First-principles data

compound & symmetry & case & measured & theory & remark & result \\
\hline
fluorite-type BaCl₂ & - & -1.5% [001] uniaxial strain & unstrained BaCl2 (monoclinic): refractive index = 1.736 (at 589 nm) & PBE & - & lowest ω_opt(Γ) (< 0 if imaginary) 117.2 cm⁻¹; mean electronic dielectric constant ε∞ 2.903; long-wavelength index of refraction (isotropic average) 1.704; birefringence n∥ − n⊥ relative to the optic axis -0.005 \\
phenacite-type Ge₃N₄ & - & +0.5% isotropic strain within the (0001) plane & - & PBEsol & - & calculated VBM–CBM gap 1.87 eV \\
Bi₅SbTe₉ & - & two-dimensional crystal, in-plane strain: -1%, biaxial & - & LDA & - & calculated VBM–CBM gap 0.90 eV \\
PbAg₂O₂ & C2/c & - & - & r2SCAN & - & electron effective mass 0.53 m0 \\
La₂SSe₂ & P-6m2 & - & - & PBE & - & cell volume per atom 35.1 Å³ per atom \\
rutile GeO₂ & P4₂/mnm & +1.5% isotropic strain within the (001) plane & unstrained GeO2 (rutile, P42/mnm): band gap = 4.68 eV (10 K, optical absorption) & GW (G₀W₀@PBEsol) & - & calculated smallest direct gap 2.941 eV \\
AlGa₅Sb₆ & P3m1 & - & - & r2SCAN & - & cell volume per atom 28.9 Å³ per atom \\
Ti₂SrBaO₆ & P4mm & - & - & r2SCAN & - & hole conductivity effective mass (directional harmonic mean) 1.196 m0 \\
VMnNaF₆ & P4₂nm & +0.5% isotropic strain within the (001) plane & - & r2SCAN & - & lattice parameter a 4.872 angstrom; c 9.668 angstrom; volumetric mass density 3.515 g/cm3; average distance from each atom to its closest neighbor 1.996 angstrom; shortest F–neighbor distance in the first coordination shell 1.936 angstrom; longest F bond length in the first coordination shell 2.505 angstrom \\
KEuHfCrO6 & F-43m & - & - & PET-OMat-S (machine-learned potential) & without LO-TO splitting & highest optical phonon frequency at Γ 787 cm⁻¹ \\
ordered Ta₀.₅Nb₀.₅N & P-6m2 & - & - & r2SCAN & - & N(E) within ~0.4 eV of EF 0.071 states/eV per atom \\
ordered Hf₀.₂₅Zr₀.₇₅Se₂ & I-42m & - & - & HSE06@PBE & - & calculated VBM–CBM gap 1.45 eV \\
ordered Sn₀.₂₅Ge₀.₁₂₅Si₀.₆₂₅ & Cm & -1% [100] uniaxial strain & - & PBE & - & cell volume per atom 24.3 Å³ per atom \\
Sn₃Sr₂BaO₉ & P4/mmm & - & - & PBE & - & cell volume per atom 14.0 Å³ per atom \\
B1 InN & - & - & - & PBE & doubtful & N(E) within ~0.2 eV of EF 0.024 states/eV per atom \\
MgPbSSe & P3m1 & external pressure of 2 GPa & - & HSE06@PBE & - & calculated smallest direct gap 1.713 eV \\
Rb₃Ge₃Br₂ClI₆ & Cm & - & - & PBEsol & - & shortest Br–neighbor distance in the first coordination shell 2.527 angstrom; longest Br bond length in the first coordination shell 2.552 angstrom \\
ordered Ta₀.₅Nb₀.₅P & Pmm2 & - & - & PBE & - & cell volume per atom 16.0 Å³ per atom \\
BaSb₂Te₄ & - & two-dimensional crystal & - & rVV10 & - & CBM depth below vacuum 4.77 eV \\
ZrTe2 & - & sheet, +3% biaxial strain in its plane & - & PBEsol & - & work function Φ 4.98 eV \\
VSe₂ & - & two-dimensional crystal, in-plane strain: +2.4%, biaxial & - & r2SCAN & not the ground state & work function Φ 5.58 eV \\
Al₆Co₆Tb & Immm & - & - & PBE & - & cell volume per atom 13.6 Å³ per atom \\
AlYO₃ & R32 & - & AlYO3 (perovskite, Pnma): density = 5.35 g/cm³ (from unit-cell volume) & PBEsol & - & lattice parameter a 5.332 angstrom; c 13.80 angstrom; volumetric mass density 4.806 g/cm3; average distance from each atom to its closest neighbor 2.010 angstrom \\
Sr3TiMoO7 & I4mm & +1.6% uniaxial strain along [100], other dimensions held & - & PBEsol & - & N(E) within ~0.4 eV of EF 0.230 states/eV per atom; ΔE vs. the undeformed cell 2.955 meV per atom; axial stress under uniaxial loading (tensile positive) 4.802 GPa \\
ZnLiSb & P4/nmm & +1.5% isotropic strain within the (100) plane & - & PBE & - & ΔE vs. the undeformed cell 1.418 meV per atom \\
Ni₃PdSi₄ & Pm & +1.2% [001] uniaxial strain & - & SevenNet-l3i5 (machine-learned potential) & - & cell volume per atom 12.9 Å³ per atom \\
AlBiTi₂O₆ & P4/mmm & - & - & r2SCAN & - & formation energy per atom -2.25 eV per atom \\
Zn₇S₄Se₃ & R3m & +1.2% isotropic strain within the (0001) plane & - & optB88-vdW & - & cell volume per atom 22.3 Å³ per atom \\
AuCuSn2 & R3 & - & - & PET-OMAD-S (machine-learned potential) & without LO-TO splitting & highest optical phonon frequency at Γ 213 cm⁻¹ \\
TiPt & Pmma & on the lattice of TiAu & - & PBE & - & average distance from each atom to its closest neighbor 2.799 angstrom; average distance from the Pt site to its 12 nearest neighbors 2.890 angstrom \\
SnNiCu₂ & Amm2 & +2.4% [010] uniaxial strain & - & SevenNet-0 (machine-learned potential) & - & ΔE vs. the undeformed cell 1.680 meV per atom; axial stress under uniaxial loading (tensile positive) 1.596 GPa \\
Y3TlZnP4 & P-43m & - & - & WC & - & cell volume per atom 29.2 Å³ per atom \\